PET-OMat-S (machine-learned potential) predicts that orthorhombic Ti₄Si₃Ge (Fmmm) has a mean atomic volume of 15.1 Å³/atom.
r2SCAN meta-GGA gives trigonal CdHgSe₂ (P3m1) (+1% (0001) biaxial strain) an E_strained − E_unstrained of 1.364 meV atom⁻¹ and a direction-averaged in-plane stress σip (positive for tension) of 0.819 GPa.
r2SCAN meta-GGA predicts that Au2ZnHfS4 (I-42m) has a ΔEf of -0.71 eV per atom.
DFT (PBE) gives hexagonal HfPt₆Si₆ (P6/mmm) (pressure: 10 GPa) a calculated band gap of 0.00 eV.
DFT (PBE) gives tetragonal Cs₂BaPbI₆ (P4/mmm) a ΔEf of -1.46 eV per atom.
DFT (PBEsol) predicts that zinc-blende aluminum phosphide (ε = +1.6% along [110], all other strain components zero) has an E_strained − E_unstrained of 2.486 meV atom⁻¹ and a tension-positive uniaxial stress of 2.431 GPa.
revPBE predicts that orthorhombic BaSrZr₂O₆ (Imm2) ((010) in-plane biaxial strain of -3%, no out-of-plane cell relaxation) (remark: doubtful) has a hole effective mass (harmonic mean over directions) of 2.442 m0.
SCAN gives orthorhombic Hf₂ZrTiO₈ (Pmm2) (pressure: 3 GPa) a calculated smallest valence-to-conduction band gap at the same k-point of 3.286 eV.
DFT (PBEsol) predicts that orthorhombic MnCo₆ (Cmcm) (remark: doubtful) has a density of states within about 0.4 eV of the Fermi energy of 1.406 states/eV per atom, a spin polarization near EF of -24.35 % and a highest spin moment of any atom of 1.298 Bohr magnetons.
PBE+D3(BJ) predicts that monoclinic Hf₂P₃I₃ (Pm) (+1% (001) biaxial strain) has a cell length a of 7.932 Å, a b-axis lattice constant of 3.694 Å, a length of lattice vector c of 8.792 Å, a mass per unit volume of 5.869 g/cm³, a nearest-neighbor distance averaged over all atoms of 2.549 Å and a shortest center-to-vertex distance in the P coordination polyhedron of 2.205 Å.
DFT (PBE) gives VO2 (P21/c) a calculated band gap of 0.00 eV. In the lab, it shows an optical gap of 0.6 eV (monoclinic M1, insulating phase).
DFT (PBEsol) gives tetragonal NaYSi₂O₆ (P4/mmm) (pressure: 4 GPa) a mean atomic volume of 8.9 Å³/atom.
GW (G0W0 from PBE) gives zinc-blende boron nitride ((111) in-plane biaxial strain of +3%, no out-of-plane cell relaxation) a calculated band gap of 5.89 eV. When unstrained BN (β, F-43m) is measured, the band gap is 6.27 eV (indirect).
HSE06@PBE gives wurtzite gallium arsenide (P6₃mc) a calculated smallest valence-to-conduction band gap at the same k-point of 1.291 eV. In the lab, GaAs (ZnS type, F-43m) shows a band gap of 1.35 eV (298 K).
DFT-LDA gives hexagonal Ni₂Sn (P6₃/mmc) a density of states within about 0.2 eV of the Fermi energy of 0.595 states/eV per atom.
DFT (PBE) predicts that orthorhombic SnSi₂O₆ (C222) has a mean atomic volume of 16.6 Å³/atom.
MACE-MPA-0 (machine-learned potential) predicts that PdRuSi (P-62m) (+1% biaxial strain in the (0001) plane) has an E_strained − E_unstrained of 1.107 meV atom⁻¹ and a direction-averaged in-plane stress σip (positive for tension) of 1.185 GPa.
MACE-MPA-0 (machine-learned potential) gives cubic Cd₂MnSiO₆ (Fm3̄m) (remark: not the ground state) a mean atomic volume of 10.2 Å³/atom.
SevenNet-l3i5 (machine-learned potential) predicts that trigonal Ta₃V₃C₂N (P3) (remark: without LO-TO splitting) has a top zone-centre optical mode of 637 1/cm.
DFT (PBE) gives hexagonal TaMoSe₄ (P6̄m2) a calculated band gap of 0.00 eV.
DFT-LDA gives B3 calcium telluride an energy difference ΔE vs. the rock salt (B1) structure of 351.6 meV atom⁻¹.
DFT (PBE) predicts that monoclinic WMoO₆ (P2₁/m) has a cell length a of 6.710 Å, a b-axis lattice constant of 5.311 Å, a length of lattice vector c of 6.710 Å, a mass per unit volume of 5.394 g/cm³, a nearest-neighbor distance averaged over all atoms of 1.812 Å and a β angle of the conventional unit cell of 104.6 °.
PBE+D3(BJ) gives tetragonal LuScO₂I₂ (P4mm) a me* of 2.65 m0.
GFN1-xTB (tight binding) predicts that rock-salt titanium nitride (Fm3̄m) (uniaxially strained by -0.75% along [110]) (remark: without LO-TO splitting) has a top zone-centre optical mode of 296 1/cm.
r2SCAN meta-GGA predicts that monoclinic HfTi₃Si₂Ge₂ (Pm) has a mean atomic volume of 15.9 Å³/atom.
DFT (PBEsol) predicts that monoclinic NbMo₃As₄ (Pm) (-0.5% (001) biaxial strain) has a density of states within about 0.2 eV of the Fermi energy of 0.591 states/eV per atom, an E_strained − E_unstrained of 0.556 meV atom⁻¹ and a direction-averaged in-plane stress σip (positive for tension) of -1.050 GPa.
SevenNet-l3i5 (machine-learned potential) gives trigonal WTaAl₁₀ (P312) a mean atomic volume of 15.7 Å³/atom.
DFT-LDA gives fcc nickel a density of states within about 0.2 eV of the Fermi energy of 1.635 states/eV per atom, an average Fermi velocity of 2.923 10⁵ m/s, a spin polarization near EF of -78.44 %, a Hill shear modulus of 108.3 GPa, a Hill-averaged Young's modulus of 284.1 GPa and a C11 of 337.6 GPa. As measured, Ni (Fm-3m) has a shear modulus of 78 GPa (fcc), a Young's modulus of 199.5 GPa (soft) and a C11 of 246.5 GPa (single crystal, 293 K, adiabatic).
DFT (PBEsol) gives Zn2InGaO5 (P63/mmc) (-1.5% biaxial strain in the (0001) plane) a me* of 0.19 m0. Experiment gives unstrained Zn2InGaO5 (P63/mmc) an electron mass of 0.2 m_e (Seebeck coefficient against carrier density).
PBE0 gives spinel cadmium chromium sulfide (+2.25% (001) biaxial strain) a calculated band gap of 2.65 eV. In the lab, unstrained CdCr2S4 (spinel, Fd-3m) shows an optical gap of 1.57 eV (optical measurements).
DFT (PBEsol) gives alpha-quartz SiO2 (P3221) (-3% uniaxial strain along [1-100]) a calculated smallest valence-to-conduction band gap at the same k-point of 5.963 eV. When unstrained SiO2 (P42/mnm) is measured, the optical gap is 8.75 eV (single crystal, 290 K, optical absorption threshold).
r²SCAN+rVV10 gives monoclinic Sn₄SSe₂Te (Pm) a hole effective mass (harmonic mean over directions) of 0.565 m0.